Computed values

revPBE predicts that CsCl-type LaAg in Pm$\bar{3}$m has a unit cell dimension a of 3.868 angstrom. As measured, it has a = 3.79 Å (CsCl type). DFT-PBEsol predicts that IrGe in Pnma has an enthalpy of formation of -0.32 eV per atom. When IrGe (Pnma) is measured, the formation enthalpy is -66.21 kJ/mol (direct synthesis calorimetry). r²SCAN+D4 gives TlCl in Pm$\bar{3}$m a cell volume per atom of 28.1 Å3/atom. Experiment gives it a volume of 29.68 Å³/atom (diffraction). r²SCANh predicts that wolframite-type MnMoO4 in P2/c has a calculated band gap of 2.24 eV. optB86b-vdW gives Ba2YInTe5 in Cmc21 a calculated band gap of 0.63 eV. In the lab, it shows a band gap of 1.36 eV (powder, diffuse reflectance). DFT-r2SCAN gives tetragonal ADA (NH$_6$AsO$_4$) (remark: of the electrons alone, at long wavelengths) a refraction index of 1.57 and a Δn of 0.0878. When it is measured, the refractive index is 1.58 (in the basal plane, approximate). vdW-DF-cx predicts that CsCl-type IrAl has a unit cell dimension a of 2.996 angstrom. When it is measured, a = 2.985 Å (B2). HSE06+D3 predicts that Rb2In2(Te4O10)(TeO3)2 in P-1 has a cell volume per atom of 16.9 Å3/atom. Experimentally, it has a volume of 17.27 Å³/atom (298 K, diffraction). AM05 gives BaIrO$_3$ in Pm$\bar{3}$m a net magnetic moment μ of 0.00 μB per atom. In the lab, BaIrO3 (C2/m) shows a net moment of 0.006 μB/atom (a weak ferromagnet's, saturated only at 20 T, at 5 K). DFT-PBE predicts that LiClO4 in Pnma has a unit cell dimension a of 8.763 angstrom, a b lattice parameter of 7.063 angstrom and a cell length c of 4.966 angstrom. Measurements on it find a = 8.657, b = 6.913, c = 4.832 Å (diffraction, on the paper's own axes). r²SCAN0 gives SmPO$_4$ in P2$_1$/c a high-frequency dielectric constant of 3.07. PBE0 gives BaTi5O11 in P21/c a cell volume per atom of 11.8 Å3/atom. As measured, it has a volume of 11.77 Å³/atom (diffraction). B3LYP predicts that CuAlTe2 in I-42d has a calculated band gap of 2.29 eV. Experimentally, it has a band gap of 2.06 eV. BEEF-vdW predicts that bismoclite (BiOCl) (remark: without LO-TO splitting) has a highest optical phonon frequency at Γ of 467 cm⁻¹. DFT-HSE06 predicts that rock-salt RbF in Fm-3m has a calculated smallest direct gap of 7.61 eV. In the lab, it shows a band gap of 10.4 eV. LAK predicts that cochromite (CoCr$_2$O$_4$) has a unit cell dimension a of 8.409 angstrom. When it is measured, a = 8.332 Å (powder).